DFT results

NiAs-type PdSb; SCAN; volume: 20 Å³ per atom; vs measured: volume 20.10 Å³/atom (diffraction)